Computed values

| compound | space group | experimental value | method | V/N [Å3/atom] |
|---|---|---|---|---|
| Hf<sub>2</sub>Ga<sub>3</sub> | No. 43 | volume = 17.53 Å³/atom (diffraction) | r2SCAN | 17.4 |